Experiment gives NbSi2 (P6422) a = 4.797, c = 6.592 Å (CrSi2 type). At the r2SCAN level, C40 NbSi2 shows a cell length a of 4.793 Å and a unit-cell edge length c of 6.576 Å.
Experiment gives Co (Fm-3m) a = 3.55 Å (fcc, 298 K). At the PBE level, Co (#225) shows a cell length a of 3.518 Å.
At the r2SCAN level, In3PSb2 (P3m1) shows a cell length a of 4.484 Å and a unit-cell edge length c of 11.01 Å.
Experiment gives PdMg (Pm-3m) a = 3.16 Å (diffraction). At the PBE level, CsCl-type PdMg (#221) shows a cell length a of 3.184 Å, a D_calc of 6.723 g/cm^3, an average nearest-neighbour interatomic distance of 2.758 Å and a minimum distance between any two atoms of 2.758 Å.